Computed values

We ran r2SCAN meta-GGA on monoclinic Cs₂PbHf₂O₆ (P2₁, #4) (remark: with most of the surface rearranged) and found that its fraction of the Wulff shape covered by the predominant {hkl} family is 31 %. We ran r2SCAN+rVV10 on the (100) facet of cubic Cs₄Li₄CrMo₃O₁₆ (P-43m, #215) (no spin) and found that its surface energy is 0.42 J/m2. We ran r2SCAN+rVV10 on monoclinic NaCuReCl₆ (P2₁, #4) and found that its calculated density is 3.87 g/cc, its energy relative to the most stable decomposition products is 38 meV atom⁻¹ and its E_coh per atom is 3.47 eV atom⁻¹. We ran r2SCAN+rVV10 on magnesite (MgCO₃) (R-3c, #167) and found that its calculated Eg^dir is 6.39 eV. We ran r2SCAN meta-GGA on ε-Bi₂O₃ and found that its formation energy from the elements is -1.28 eV atom⁻¹. Experiment gives Bi2O3 (monoclinic, P21/c) a formation enthalpy of -574 kJ/mol, or -1.19 eV/atom (298 K). When La2CoCuGe2N2 (P-4m2) is calculated with GGA-PBEsol, the calculated density is 7.53 g/cc and the total density of states (TDOS) at EF is 0.43 per eV per atom. When the (010) facet of monoclinic LaBiO₄ (P2/c, #13) is calculated with r2SCAN meta-GGA, the surface energy is 0.83 J/m2. We ran r2SCAN meta-GGA on monoclinic BaPbSe₂ (C2/c, #15) and found that its K0 is 29 GPa. We ran r2SCAN meta-GGA on Sc2MgSb2Te (Immm) and found that its modulus of rigidity is 36 GPa and its Young's modulus is 90 GPa. We ran r2SCAN meta-GGA on orthorhombic SrCaTb₂Co₂Ru₂Si₄ (P222₁, #17) and found that its formation energy from the elements is -0.66 eV atom⁻¹. We ran r2SCAN meta-GGA on the (01-11) facet of trigonal Rh₃Ge₂ (P-3m1, #164) and found that its E_vac − EF is 4.75 eV. We ran HSE06 hybrid DFT on triclinic GdGa₁₈B₅N₂₄ (P1, #1) and found that its calculated energy band gap is 3.28 eV. We ran r2SCAN meta-GGA on BeZnGa2As2Te2 (P2) and found that its formation energy from the elements is -0.45 eV atom⁻¹. We ran r2SCAN+rVV10 on the (100) facet of cubic AcP (Fm-3m, #225) (slab: large) and found that its CO adsorption energy E_ads from the exchange-correlation functional used in this trial is -0.52 eV. When orthorhombic RbCdBr₃ (Pnma, #62) is calculated with the study of doping limits (r2SCAN, against HSE06's band edges), the E_CBM − E_pin for n-type doping is -0.43 eV. When the (102) facet of tetragonal Ti₄Re₃Pd (P4/mmm, #123) is calculated with r2SCAN meta-GGA, the surface energy is 2.99 J/m2. We ran r2SCAN meta-GGA on triclinic Cu₂CdGe₃S₈ (P1, #1) and found that its formation energy from the elements is -0.42 eV atom⁻¹. When trigonal HfPbB (P-3m1, #164) is calculated with r2SCAN meta-GGA, the formation energy from the elements is -0.50 eV atom⁻¹. We ran r2SCAN+rVV10 on GeP2S6 (R3) and found that its formation energy from the elements is -0.26 eV atom⁻¹. When Sc7O8 (Fm-3m) is calculated with r2SCAN meta-GGA, the calculated density is 4.28 g/cc, the E_coh per atom is 6.74 eV atom⁻¹ and the total density of states (TDOS) at EF is 0.305 per eV per atom. When the (10-11) facet of hexagonal RbNbTe₂ (P6₃/mmc, #194) is calculated with r2SCAN+rVV10, the surface energy is 0.46 J/m2. We ran band alignment (HSE06, as a correction to r2SCAN+rVV10) on the (001) facet of tetragonal Li₂CdSiSe₄ (I-42m, #121) (against: water) (remark: about 1.3 eV more on a face of like energy) and found that its band-edge overpotential for oxygen evolution χ(O₂) at pH 7 (HSE06) is -0.07 eV. When orthorhombic HoCo₂Ga (Pmma, #51) is calculated with r2SCAN meta-GGA, the formation energy from the elements is -0.37 eV atom⁻¹. We ran r2SCAN+rVV10 on tetragonal Ba₂Nd₂Zn₂H (I-4, #82) and found that its calculated density is 5.59 g/cc, its energy relative to the most stable decomposition products is 77 meV atom⁻¹ and its total density of states (TDOS) at EF is 0.73 per eV per atom. When monoclinic RbGaTe₂ (C2/c, #15) is calculated with r2SCAN+rVV10, the K0 is 22 GPa. When the (111) facet of cubic Rh₈CdZn₇Sb₈ (Fm-3m, #225) is calculated with r2SCAN meta-GGA (remark: on the Zn side of (111), next to Rh), the r2SCAN activation energy for dissociation of adsorbed H₂ is 0.12 eV and the H₂ dissociation TS energy (r2SCAN) is -0.33 eV. We ran r2SCAN meta-GGA on the (211) facet of tetragonal Ca₁₂Al₁₄O₃₃ (I-4, #82) and found that its surface energy is 1.11 J/m2. We ran r2SCAN+rVV10 on cubic ZnO (F-43m, #216) and found that its DOS effective mass of electrons mde is 0.18 m₀, its hole DOS mass is 3.93 m₀, its smallest principal value of the conduction-band effective mass tensor is 0.19 m₀, its heaviest principal electron mass is 0.19 m₀, its absolute CBM offset between spin channels is 0.00 eV and its minimum splitting between the top two valence bands near the VBM is 0.00 eV. When ZnO (P63mc) is measured, the electron mass is 0.24 mₑ. When orthorhombic Ho₄HgS₂ (Cmcm, #63) is calculated with r2SCAN meta-GGA, the calculated density is 9.14 g/cc, the energy relative to the most stable decomposition products is 1 meV atom⁻¹ and the total density of states (TDOS) at EF is 0.61 per eV per atom. When monoclinic LaP₅ (P2₁/m, #11) is calculated with r2SCAN meta-GGA, the K0 is 40 GPa. We ran HSE06 with spin-orbit coupling on chalcopyrite MgSiAs₂ (I-42d, #122) and found that its HSE06+SOC band gap is 1.76 eV, its HSE06 spin splitting at the valence band maximum is 0.000 meV, its VBM k-linear spin-splitting strength (HSE06+SOC) is 0.20 eV Å, its Rashba contribution to the spin texture at the valence band edge (HSE06) is 0.00 %, its HSE06 VB-edge uniaxial spin fraction is 50 % and its overall single-axis fraction of the VBM spin texture (HSE06) is 50 %. When MgSiAs2 (I-42d) is measured, the optical gap is 1.83 eV (at an unstated temperature). We ran r2SCAN meta-GGA on Sc2ZrN2 (Immm) and found that its calculated density is 4.90 g/cc, its energy relative to the most stable decomposition products is 68 meV atom⁻¹, its E_coh per atom is 6.35 eV atom⁻¹ and its total density of states (TDOS) at EF is 0.51 per eV per atom.